DFT results

Q: What does PBEsol give for an atomically thin sheet of iron oxychloride?
A: The magnetic moment is 1.4 μ_B/atom.

Q: What does LDA give for sodium [#139]?
A: The V/N is 33 Å^3/atom.
As measured, Na (Im-3m) has a volume of 37.71 Å³/atom (5 K, diffraction).

Task: estimate the PBE result for rocksalt hafnium nitride.
Answer: density of states within about 0.2 eV of the Fermi energy 0.313 states/eV per atom

Task: estimate the rev-vdW-DF2 result for MoWSe2Te2 [#187] (+2% uniaxial strain parallel to [11-20]).
Answer: calculated energy gap 0.6 eV

Task: estimate the AM05 result for Zn6SSe5 [P3m1].
Answer: bulk modulus 72 GPa

Task: estimate the PBE result for ruthenium disulfide [#58] (remark: doubtful: it includes the strain energy of another functional's geometry).
Answer: ΔE relative to the pyrite structure 28.09 meV atom⁻¹

Q: What does SevenNet-l3i5 (machine-learned potential) give for PbSiCSn [#156]?
A: The V/N is 23 Å^3/atom.

Q: What does PET-OMat-S (machine-learned potential) give for Au3Se2 [#99]?
A: The ΔH_f is 0.2 eV atom⁻¹.

Q: What does PBEsol give for SnGeSi2O8 [#71] (under 12 GPa)?
A: The longest O bond length in the first coordination shell is 1.982 angstrom and the ΔV/V is -4.315 %.

Task: estimate the revTPSS result for Pb4SnTe5 [I4/mmm].
Answer: ΔH_f -0.4 eV atom⁻¹

Q: What does PET-OMAD-S (machine-learned potential) give for Sc2YN3 [Immm]?
A: The bulk modulus is 188 GPa.

Q: What does PBEsol give for β-silicon nitride?
A: The bulk modulus is 242 GPa.
Experimentally, it has a bulk modulus of 270 GPa (equation of state).

Task: estimate the PBEsol result for W2Ta3C5 [#12].
Answer: density of states within about 0.2 eV of the Fermi energy 0.383 states/eV per atom

Q: What does PBE give for Hf2Ir3Pt3B2 [P4mm]?
A: The calculated density is 17.01 g/cm^3, the mean distance to the closest neighbouring atom is 2.228 angstrom, the a-axis lattice constant is 3.971 angstrom, the cell length c is 9.538 angstrom and the average first-shell bond length around the Ir site is 2.111 angstrom.

Q: What does PBE give for TiZr2NbO8 [#115]?
A: The ΔH_f is -3.0 eV atom⁻¹.

Task: estimate the rev-vdW-DF2 result for Nb2W2STe7 [#8].
Answer: calculated density 8.133 g/cm^3, mean distance to the closest neighbouring atom 2.675 angstrom, a-axis lattice constant 28.23 angstrom, unit cell dimension b 3.556 angstrom, cell length c 6.162 angstrom and β (conventional cell) 102.5 °

Q: What does PBEsol give for CdCa3O4 [#65] (-0.5% uniaxial strain parallel to [100]) (remark: without LO-TO splitting)?
A: The maximum zone-center phonon frequency (no LO-TO splitting) is 469 cm^-1.

Q: What does PW91 give for TaNbV2O10 [Amm2] (remark: doubtful)?
A: The m_e* is 1.12 mₑ.

Q: What does PBE give for InGaNAs [P3m1] (+3% uniaxial strain along [0001])?
A: The calculated energy gap is 0.0 eV.

Q: What does PBEsol give for CaKCO3F [#187]?
A: The calculated energy gap is 4.4 eV.

Task: estimate the WC result for Ti2CrN3 [P-3m1].
Answer: magnetic moment 0.4 μ_B/atom

Task: estimate the PBE+U result for Al12CuGd2 [#125].
Answer: V/N 19 Å^3/atom

Q: What does r²SCAN give for Ti4GeSi7 [#5] (+1.2% [001]/[010] shear strain)?
A: The mean distance to the closest neighbouring atom is 2.530 angstrom, the shortest Si–neighbor distance in the first coordination shell is 2.492 angstrom and the longest Si bond length in the first coordination shell is 3.253 angstrom.

Q: What does PBE give for ZrTaN2 [#156] (under 6 GPa)?
A: The calculated energy gap is 0.0 eV.

Task: estimate the PBEsol result for Zn3CdO4 [#8].
Answer: ΔH_f -1.3 eV atom⁻¹

Task: estimate the rev-vdW-DF2 result for Fe2SSe [#129] (remark: doubtful).
Answer: ΔH_f -0.4 eV atom⁻¹

Task: estimate the PBEsol result for Ca2N [R-3m].
Answer: basal-plane resistivity scaling figure of merit (ρ_0λ) 22.04 10⁻¹⁶ Ω m² and (ρλ)_c 247.6 10⁻¹⁶ Ω m²

Task: estimate the r²SCAN result for Zr2BaCaO6 [#123] (remark: doubtful).
Answer: hole effective mass (harmonic mean over directions) 1.280 mₑ

Q: What does LDA give for CoKO2 [#67] (under biaxial strain of +3% in the (001) plane)?
A: The a-axis lattice constant is 5.371 angstrom, the unit cell dimension b is 5.374 angstrom, the cell length c is 7.551 angstrom, the calculated density is 3.963 g/cm^3, the mean distance to the closest neighbouring atom is 2.018 angstrom and the shortest O–neighbor distance in the first coordination shell is 1.720 angstrom.
Experiment gives unstrained CoKO2 (tetragonal, P4/nmm) a density of 3.65 g/cm³ (powder, directly measured, not X-ray density).

Q: What does PBE+U give for Rb6CoGe2O8 [P-1]?
A: The largest atomic spin magnetic moment is 2.660 μB.

Q: What does PBE give for InAgOTe [#156] (in the AgInOSe lattice)?
A: The mean distance to the closest neighbouring atom is 2.340 angstrom and the avg. NN distance at the Te site (4 neighbors) is 2.741 angstrom.

Task: estimate the PBEsol result for cobalt monoboride [#62] (+2% uniaxial strain parallel to [100]).
Answer: a-axis lattice constant 5.179 angstrom, unit cell dimension b 3.028 angstrom, cell length c 3.863 angstrom, calculated density 7.647 g/cm^3, mean distance to the closest neighbouring atom 1.951 angstrom and shortest Co–neighbor distance in the first coordination shell 2.071 angstrom
As measured, CoB (Pnma) has a = 5.25, b = 3.042, c = 3.956 Å (powder X-ray diffraction, on the paper's own axes). As measured, unstrained CoB (orthorhombic, Pnma) has a density of 7.25 g/cm³.